First-principles data

6H-RbMgH3; r²SCAN; V/N 14.3 Å³ per atom
NaHgF3 [#198]; r²SCAN; V/N 15.2 Å³ per atom
MoO3 [#7]; r²SCAN+rVV10; V/N 12.6 Å³ per atom; vs expt.: MoO3 (Pnma): volume 12.68 Å³/atom (293 K, diffraction)
YSbSe3 [#11]; r²SCAN+rVV10; V/N 28.4 Å³ per atom
TlSmTe2 [R-3m]; r²SCAN+rVV10; V/N 35.1 Å³ per atom
Pr5As2O10Cl [C2/m]; r²SCAN; V/N 16.4 Å³ per atom
Ca6PtO8 [#225]; r²SCAN; V/N 14.0 Å³ per atom
AlTiTaO6 [#102]; r²SCAN; V/N 10.3 Å³ per atom
Cu2ZnSiTeS3 [#8]; r²SCAN; V/N 19.8 Å³ per atom
glaserite-type Cs3NaMo2O8; r²SCAN; V/N 20.5 Å³ per atom
NiSi2P3 [Imm2]; r²SCAN; V/N 17.1 Å³ per atom
La2NiPdO6 [#148]; r²SCAN+U; V/N 12.2 Å³ per atom
Ba2CaAl2As4 [C2/m]; r²SCAN+rVV10; V/N 26.7 Å³ per atom
InRuO4 [#14]; r²SCAN; V/N 11.7 Å³ per atom
KY2CuS4 [#63]; r²SCAN; V/N 22.7 Å³ per atom; vs expt.: volume 22.50 Å³/atom (diffraction)
InNb3O9 [#4]; r²SCAN; V/N 12.1 Å³ per atom
Na3MoO3N [#31]; r²SCAN; V/N 15.7 Å³ per atom; vs expt.: volume 15.96 Å³/atom (diffraction)
SrMg2Al2N4 [Cm]; r²SCAN; V/N 12.3 Å³ per atom
Zn2FeCr3O8 [R-3m]; r²SCAN+U; V/N 10.4 Å³ per atom
barite-type CaSO4 [Pnma]; r²SCAN; V/N 11.8 Å³ per atom; vs expt.: CaSO4 (Cmcm): volume 12.72 Å³/atom (diffraction)
Li2ZnGeO4 [#31]; r²SCAN; V/N 10.7 Å³ per atom
ordered Hf0.5Ti0.5O2 [#119]; r²SCAN; V/N 12.7 Å³ per atom
LiSbS2 [C2/c]; r²SCAN; V/N 21.6 Å³ per atom
Cu2MgSiSe4 [#121]; r²SCAN; V/N 21.9 Å³ per atom; vs expt.: Cu2MgSiSe4 (Pmn21): volume 21.98 Å³/atom (293 K, diffraction)
EuZnAsF [#129]; r²SCAN; V/N 18.6 Å³ per atom
Ba3SiO5 [#215]; r²SCAN; V/N 18.4 Å³ per atom; vs expt.: Ba3SiO5 (I4/mcm): volume 16.62 Å³/atom (diffraction)
AgNbO(SeO3)2 [#63]; r²SCAN+rVV10; V/N 13.7 Å³ per atom; vs expt.: volume 14.10 Å³/atom (293 K, diffraction)
LuB2C [#55]; r²SCAN; V/N 10.1 Å³ per atom
AgBSe2 [#122]; r²SCAN; V/N 19.1 Å³ per atom
Mn-cordierite (Mn2Al4Si5O18); r²SCAN+U; V/N 13.8 Å³ per atom; vs expt.: volume 13.19 Å³/atom (diffraction)
CeVO3 [#14]; r²SCAN+U; V/N 12.0 Å³ per atom; vs expt.: CeVO3 (Pm-3m): volume 11.86 Å³/atom (diffraction)
M′-SmTaO4; r²SCAN; V/N 12.8 Å³ per atom